Computed values

Crystal & Space group & System & measured & Functional & V/N [Å³ per atom] \\
\hline
CaPdAg4 & F-43m & +0.5% biaxial strain in the (111) plane & - & SevenNet-l3i5 (machine-learned potential) & 19.9 \\
CaCl2 & Fm-3m & - & CaCl2 (Pnnm): volume = 28.09 Å³/atom (diffraction) & PET-OMat-S (machine-learned potential) & 25.6 \\